First-principles data

Q: What does DFT-r2SCAN give for orthorhombic OsRuReB₆ (Ama2, no. 40)?
A: The shear modulus is 247 GPa and the Young modulus is 596 GPa.

Q: What does r²SCAN+rVV10 give for rhombohedral In₂SbTe (R3̄m, no. 166)?
A: The shear modulus is 29 GPa and the Young modulus is 74 GPa.

Q: What does DFT-r2SCAN give for monoclinic dilithium oxalate (Li₂C₂O₄) (P2₁/c, no. 14)?
A: The shear modulus is 31 GPa and the Young modulus is 79 GPa.

Task: estimate the DFT-r2SCAN result for perovskite calcium ferrate(IV) (Pnma, no. 62).
Answer: shear modulus 87 GPa and Young modulus 221 GPa

Q: What does DFT-r2SCAN give for Gd2SiB (Amm2)?
A: The shear modulus is 72 GPa and the Young modulus is 171 GPa.

Q: What does DFT-r2SCAN give for rhombohedral Y₃NaSe₄ (R3̄m, no. 166)?
A: The shear modulus is 31 GPa and the Young modulus is 79 GPa.

Task: estimate the DFT-r2SCAN result for orthorhombic SnBrF (Pnma, no. 62).
Answer: shear modulus 9 GPa and Young modulus 23 GPa

Task: estimate the DFT-PBEsol result for tetragonal Nb₅Ta₂Zr (I4/mmm, no. 139).
Answer: shear modulus 35 GPa and Young modulus 100 GPa

Q: What does r²SCAN+rVV10 give for trigonal TlGeS (P3̄m1, no. 164)?
A: The shear modulus is 16 GPa and the Young modulus is 41 GPa.

Q: What does DFT-PBEsol give for Sc6C2O2N (C2/m)?
A: The shear modulus is 117 GPa and the Young modulus is 280 GPa.

Task: estimate the r²SCAN+U result for rhombohedral Ni₅Ba₆O₁₅ (R32, no. 155).
Answer: shear modulus 51 GPa and Young modulus 133 GPa

Task: estimate the DFT-r2SCAN result for rhombohedral Sr₆YGaB₆O₁₈ (R3̄, no. 148).
Answer: shear modulus 48 GPa and Young modulus 123 GPa

Task: estimate the r²SCAN+rVV10 result for rhombohedral Sn₂CuRh₂ZrHfLi (R3m, no. 160).
Answer: shear modulus 48 GPa and Young modulus 130 GPa

Q: What does r²SCAN+rVV10 give for BaCaV2O7 (Pnma)?
A: The shear modulus is 24 GPa and the Young modulus is 64 GPa.

Task: estimate the r²SCAN+rVV10 result for trigonal Sn₂Au (P3̄m1, no. 164).
Answer: shear modulus 14 GPa and Young modulus 39 GPa
In the lab, Sn2Au (Pbca) shows a Young's modulus of 103 GPa (nanoindentation).

Q: What does r²SCAN+U give for monoclinic Ta₄Cu₂O₁₁ (C2/c, no. 15)?
A: The shear modulus is 48 GPa and the Young modulus is 134 GPa.

Task: estimate the DFT-r2SCAN result for triclinic CoFe₂As₂P₄ (P1̄, no. 2).
Answer: shear modulus 142 GPa and Young modulus 334 GPa

Task: estimate the DFT-r2SCAN result for cubic palladium ditelluride (PdTe₂) (Pa3̄, no. 205).
Answer: shear modulus 24 GPa and Young modulus 65 GPa

Q: What does DFT-r2SCAN give for hexagonal Hf₂B₂N (P6₃/mmc, no. 194)?
A: The shear modulus is 202 GPa and the Young modulus is 484 GPa.

Task: estimate the r²SCAN+U result for hexagonal NbCo₄TlO₇ (P6₃mc, no. 186).
Answer: shear modulus 39 GPa and Young modulus 108 GPa

Task: estimate the DFT-r2SCAN result for InTaBr3 (R-3).
Answer: shear modulus 8 GPa and Young modulus 20 GPa

Q: What does DFT-r2SCAN give for tetragonal MoGa₂O₆ (P4₂/mnm, no. 136)?
A: The shear modulus is 104 GPa and the Young modulus is 269 GPa.

Task: estimate the DFT-r2SCAN result for monoclinic V₅P₉ (Cm, no. 8).
Answer: shear modulus 131 GPa and Young modulus 309 GPa

Task: estimate the DFT-r2SCAN result for orthorhombic Mn₂LaNTe₂ (Pmmn, no. 59).
Answer: shear modulus 23 GPa and Young modulus 60 GPa